Computed values

[r²SCAN] Mn3MoTe4 in P-43m (remark: doubtful): atomic volume = 29.5 Å³/atom
[r²SCAN] C2Ge2Si3 in R3m: unit-cell edge length a = 3.445 Å, unit-cell parameter c = 61.23 Å, density = 4.013 g cm⁻³, average distance from each atom to its closest neighbor = 2.047 Å, minimum distance from Ge to its nearest neighbors = 1.980 Å, longest Ge–X distance (X = first-shell neighbor) = 2.373 Å
[r²SCAN] BaHSe2Y in P4/mmm: Debye temperature from elastic constants = 281.3 K
[GGA-PBEsol] Cu2RuSc4Zn in R-3m: wavenumber of the lowest-lying optical phonon at the Brillouin zone centre (negative if imaginary) = 92.00 cm-1
[r²SCAN+D3(BJ)] C28H15N5 in P-1, under 1.5 GPa: atomic volume = 9.2 Å³/atom [measured: C28H15N5 (P-1) at ambient pressure: volume 10.91 Å³/atom (293 K, diffraction)]
[r²SCAN] C3Ta2Zr2 in C2/m: density = 10.21 g cm⁻³, average distance from each atom to its closest neighbor = 2.193 Å, unit-cell edge length a = 10.58 Å, b-axis lattice constant = 3.191 Å, unit-cell parameter c = 5.648 Å, cell angle beta (conventional cell) = 98.09 degrees
[PBEsol+DMFT] Co4PdPt3 in Cm: largest lasting magnetic moment of any d shell in the paramagnetic regime = 1.415 Bohr magnetons, maximum short-time (τ = 0) d-shell moment = 1.834 Bohr magnetons, quasiparticle mass renormalisation = 2.962
[GGA-PBEsol] Fe3CoSi4 in R3, +2.4% biaxial strain in the (0001) plane: total magnetic moment per atom = 0.33 μ_B/atom
[GLLB-SC] AgIn2LiSe4 in I-4, (100) biaxial strain, ε∥ = +2%, ε⊥ = 0: computed band gap Eg = 1.85 eV
[SevenNet-0 (machine-learned potential)] FeB-type BMn in Pnma, (010)-plane biaxial strain: -0.75%: ΔE vs. the undeformed cell = 0.808 meV per atom, direction-averaged in-plane stress σip (positive for tension) = -2.044 GPa
[r²SCAN] CaCl6RbSb in P312: computed lowest direct bandgap = 3.878 eV
[PBEsol+SOC] NpBi2 in Cmce: density of states within about 0.4 eV of the Fermi energy = 2.022 states/eV per atom, maximum atom-resolved spin moment = 3.389 Bohr magnetons, maximum on-site orbital magnetic moment (absolute value) = 3.668 Bohr magnetons
[HSE] YPtAu4 in F-43m: wavenumber of the lowest-lying optical phonon at the Brillouin zone centre (negative if imaginary) = 17.12 cm-1
[DFT-LDA] B2 WMo in Pm-3m, +1% biaxial strain in the (001) plane: density of states within about 0.2 eV of the Fermi energy = 0.532 states/eV per atom, ⟨vF⟩ = 6.444 10⁵ m/s, ΔE vs. the undeformed cell = 4.664 meV per atom, direction-averaged in-plane stress σip (positive for tension) = 5.820 GPa
[HSE] CoH6K2Ni in P-3m1: total magnetic moment per atom = 0.10 μ_B/atom
[BLYP] LaFeCN in P4/nmm, at 15 GPa: computed band gap Eg = 0.00 eV